{"formula": "Zr₃GeO₈", "sg": "Pmmm, orthorhombic", "xc": "PET-MAD-S 1.6 (machine-learned potential)", "Voigt–Reuss–Hill shear modulus [GPa]": 96.55, "Young's modulus (Voigt–Reuss–Hill average) [GPa]": 251.8, "Poisson's ratio (Voigt–Reuss–Hill average)": 0.304, "polycrystalline longitudinal sound velocity [km/s]": 7.928, "speed of sound (shear waves, polycrystal) [km/s]": 4.209, "Debye temperature (elastic) [K]": 611.0}
{"formula": "ordered PdNiGe₀.₇₅Si₁.₂₅", "sg": "Pm, monoclinic", "xc": "MACE-MPA-0 (machine-learned potential)", "Voigt–Reuss–Hill shear modulus [GPa]": 57.41, "Young's modulus (Voigt–Reuss–Hill average) [GPa]": 151.3}
{"formula": "Ti2VC3", "sg": "I4/mmm", "xc": "MACE-MPA-0 (machine-learned potential)", "Voigt–Reuss–Hill shear modulus [GPa]": 199.2, "Young's modulus (Voigt–Reuss–Hill average) [GPa]": 488.3, "c11 [GPa]": 560.2, "c12 [GPa]": 221.3, "c13 [GPa]": 125.3, "c33 [GPa]": 609.1}
{"formula": "La₂CoIn₈", "sg": "P4/mmm, tetragonal", "xc": "PET-OMat-S (machine-learned potential)", "Voigt–Reuss–Hill shear modulus [GPa]": 30.66, "Young's modulus (Voigt–Reuss–Hill average) [GPa]": 77.86, "c11 [GPa]": 97.38, "c12 [GPa]": 32.74, "c13 [GPa]": 37.98, "c33 [GPa]": 95.06}
{"formula": "Ba3ZrSn2O9", "sg": "P4/mmm", "xc": "SevenNet-0 (machine-learned potential)", "Voigt–Reuss–Hill shear modulus [GPa]": 83.82, "Young's modulus (Voigt–Reuss–Hill average) [GPa]": 210.2, "Poisson's ratio (Voigt–Reuss–Hill average)": 0.254, "polycrystalline longitudinal sound velocity [km/s]": 6.225, "speed of sound (shear waves, polycrystal) [km/s]": 3.576, "Debye temperature (elastic) [K]": 480.1}
{"formula": "Au₂CuAl", "sg": "I4̄m2, tetragonal", "xc": "PET-MAD-S 1.6 (machine-learned potential)", "Voigt–Reuss–Hill shear modulus [GPa]": 22.50, "Young's modulus (Voigt–Reuss–Hill average) [GPa]": 64.02, "c11 [GPa]": 160.9, "c12 [GPa]": 150.8, "c13 [GPa]": 107.3, "c33 [GPa]": 190.1}
{"formula": "HfTiGeSi3", "sg": "C2", "xc": "PET-OMat-S (machine-learned potential)", "Voigt–Reuss–Hill shear modulus [GPa]": 88.83, "Young's modulus (Voigt–Reuss–Hill average) [GPa]": 216.5}
{"formula": "AgPb", "sg": "Pm3̄m, cubic", "xc": "PET-OMat-S (machine-learned potential)", "Voigt–Reuss–Hill shear modulus [GPa]": 5.78, "Young's modulus (Voigt–Reuss–Hill average) [GPa]": 16.65, "c11 [GPa]": 48.65, "c12 [GPa]": 45.64, "c44 [GPa]": 12.94, "Poisson's ratio (Voigt–Reuss–Hill average)": 0.441}
{"formula": "Co2Ni5", "sg": "Immm", "xc": "MEAM (force field)", "Voigt–Reuss–Hill shear modulus [GPa]": 89.88, "Young's modulus (Voigt–Reuss–Hill average) [GPa]": 234.0, "Poisson's ratio (Voigt–Reuss–Hill average)": 0.302, "polycrystalline longitudinal sound velocity [km/s]": 5.965, "speed of sound (shear waves, polycrystal) [km/s]": 3.179, "Debye temperature (elastic) [K]": 475.9}
{"formula": "MnAl₃", "sg": "Pm3̄m, cubic", "xc": "PET-OMat-S (machine-learned potential)", "Voigt–Reuss–Hill shear modulus [GPa]": 60.52, "Young's modulus (Voigt–Reuss–Hill average) [GPa]": 152.4, "c11 [GPa]": 174.2, "c12 [GPa]": 71.32, "c44 [GPa]": 67.45, "Poisson's ratio (Voigt–Reuss–Hill average)": 0.259}
{"formula": "HfSSe", "sg": "P3m1, trigonal", "xc": "optB88-vdW", "Voigt–Reuss–Hill shear modulus [GPa]": 24.95, "Young's modulus (Voigt–Reuss–Hill average) [GPa]": 61.25, "c11 [GPa]": 132.3, "c12 [GPa]": 26.83, "c13 [GPa]": 10.11}
{"formula": "Cu", "sg": "Fm-3m", "xc": "GFN1-xTB (tight binding)", "Voigt–Reuss–Hill shear modulus [GPa]": 18.25, "Young's modulus (Voigt–Reuss–Hill average) [GPa]": 50.51, "c11 [GPa]": 86.93, "c12 [GPa]": 64.78, "c44 [GPa]": 25.51, "Poisson's ratio (Voigt–Reuss–Hill average)": 0.383, "lab value": "shear modulus 46 GPa (fcc), Young's modulus 120 GPa (fcc), C11 168.4 GPa (single crystal, 300 K), C12 122.1 GPa (single crystal, 298 K), C44 75.4 GPa (fcc), Poisson's ratio 0.34 (fcc, 298 K)"}
{"formula": "In₃Ga₂AlSb₆", "sg": "P3m1, trigonal", "xc": "PET-MAD-S 1.6 (machine-learned potential)", "Voigt–Reuss–Hill shear modulus [GPa]": 25.10, "Young's modulus (Voigt–Reuss–Hill average) [GPa]": 63.65, "c11 [GPa]": 81.52, "c12 [GPa]": 30.70, "c13 [GPa]": 22.98, "c33 [GPa]": 95.19}
{"formula": "Ga₂AlN₃", "sg": "P3m1, trigonal", "xc": "PET-MAD-S 1.6+D3(BJ) (machine-learned potential)", "Voigt–Reuss–Hill shear modulus [GPa]": 118.1, "Young's modulus (Voigt–Reuss–Hill average) [GPa]": 295.5, "c11 [GPa]": 392.0, "c12 [GPa]": 117.7, "c13 [GPa]": 82.63, "c33 [GPa]": 428.5}
{"formula": "wurtzite AlN", "sg": "P63mc", "case": "on the lattice of GaN", "xc": "PET-OMAD-S (machine-learned potential)", "Voigt–Reuss–Hill shear modulus [GPa]": 112.6, "Young's modulus (Voigt–Reuss–Hill average) [GPa]": 266.6, "c11 [GPa]": 311.2, "c12 [GPa]": 78.91, "c13 [GPa]": 48.04, "c33 [GPa]": 294.0, "lab value": "unstrained AlN (P63mc): shear modulus 130 GPa (polycrystal, ultrasonic), Young's modulus 310 GPa (ceramic, 99.8% purity), C12 148.5 GPa (single crystal, 300 K); unstrained AlN (wurtzite, P63mc): C11 410 GPa (300 K), C13 100 GPa (300 K), C33 398 GPa"}
{"formula": "Ta2AlGe", "sg": "Immm", "xc": "PET-OMAD-S (machine-learned potential)", "Voigt–Reuss–Hill shear modulus [GPa]": 62.28, "Young's modulus (Voigt–Reuss–Hill average) [GPa]": 164.9, "Poisson's ratio (Voigt–Reuss–Hill average)": 0.324, "polycrystalline longitudinal sound velocity [km/s]": 4.527, "speed of sound (shear waves, polycrystal) [km/s]": 2.310, "Debye temperature (elastic) [K]": 303.2}
{"formula": "ordered Zr₀.₄Hf₀.₆N", "sg": "I4/mmm, tetragonal", "xc": "PET-OMat-S (machine-learned potential)", "Voigt–Reuss–Hill shear modulus [GPa]": 132.3, "Young's modulus (Voigt–Reuss–Hill average) [GPa]": 336.8, "c11 [GPa]": 414.4, "c12 [GPa]": 208.5, "c13 [GPa]": 118.8, "c33 [GPa]": 506.0}
{"formula": "Mn2Ni4CdSi", "sg": "R-3m", "xc": "SevenNet-l3i5 (machine-learned potential)", "Voigt–Reuss–Hill shear modulus [GPa]": 35.17, "Young's modulus (Voigt–Reuss–Hill average) [GPa]": 95.48, "c11 [GPa]": 214.9, "c12 [GPa]": 108.5, "c13 [GPa]": 72.52, "c33 [GPa]": 124.6}
{"formula": "ordered AlP₀.₅Sb₀.₅", "sg": "P3m1, trigonal", "xc": "GGA-PBEsol", "Voigt–Reuss–Hill shear modulus [GPa]": 34.14, "Young's modulus (Voigt–Reuss–Hill average) [GPa]": 87.08, "c11 [GPa]": 113.9, "c12 [GPa]": 43.78, "c13 [GPa]": 32.59}
{"formula": "SrTiO₃", "sg": "Pm3̄m, cubic", "case": "same cell size and shape as SrNbO₃", "xc": "MACE-MPA-0 (machine-learned potential)", "Voigt–Reuss–Hill shear modulus [GPa]": 77.63, "Young's modulus (Voigt–Reuss–Hill average) [GPa]": 188.5, "c11 [GPa]": 190.6, "c12 [GPa]": 69.54, "c44 [GPa]": 91.68, "Poisson's ratio (Voigt–Reuss–Hill average)": 0.214, "lab value": "unstrained SrTiO3 (Pm-3m): shear modulus 116.8 GPa, Young's modulus 267 GPa, Poisson's ratio 0.24; unstrained SrTiO3 (cubic perovskite, Pm-3m): C11 322 GPa (resonant ultrasound spectroscopy), C44 123.5 GPa (single crystal, 295 K); unstrained SrTiO3 (cubic, Pm-3m): C12 102.7 GPa (single crystal, 298 K)"}
{"formula": "BaSrZrSnO₆", "sg": "P4₂/m, tetragonal", "xc": "rigid-ion Morse (force field)", "remark": "doubtful", "Voigt–Reuss–Hill shear modulus [GPa]": 93.75, "Young's modulus (Voigt–Reuss–Hill average) [GPa]": 236.6, "c11 [GPa]": 289.4, "c12 [GPa]": 118.7, "c13 [GPa]": 89.34, "c33 [GPa]": 318.5}
{"formula": "K₂TaBiO₆", "sg": "P4/mmm, tetragonal", "xc": "GGA-PBE", "Voigt–Reuss–Hill shear modulus [GPa]": 90.83, "Young's modulus (Voigt–Reuss–Hill average) [GPa]": 215.1, "c11 [GPa]": 301.6, "c12 [GPa]": 37.14, "c13 [GPa]": 23.34, "c33 [GPa]": 254.2}
{"formula": "MgZnBr4", "sg": "P2/m", "xc": "MACE-MPA-0+D3(BJ) (machine-learned potential)", "Voigt–Reuss–Hill shear modulus [GPa]": 13.18, "Young's modulus (Voigt–Reuss–Hill average) [GPa]": 33.48, "Poisson's ratio (Voigt–Reuss–Hill average)": 0.270}
{"formula": "GaP", "sg": "R-3m", "xc": "PBE+D3", "Voigt–Reuss–Hill shear modulus [GPa]": 50.09, "Young's modulus (Voigt–Reuss–Hill average) [GPa]": 123.4, "total energy per atom referenced to the zinc-blende (B3) structure [meV per atom]": 116.2, "Poisson's ratio (Voigt–Reuss–Hill average)": 0.232, "estimated Vickers hardness (empirical correlation) [GPa]": 7.564, "lab value": "GaP (F-43m): shear modulus 56.5 GPa, Young's modulus 140 GPa, Poisson's ratio 0.31 (single crystal); GaP (zincblende, F-43m): Knoop hardness 945 kgf/mm²"}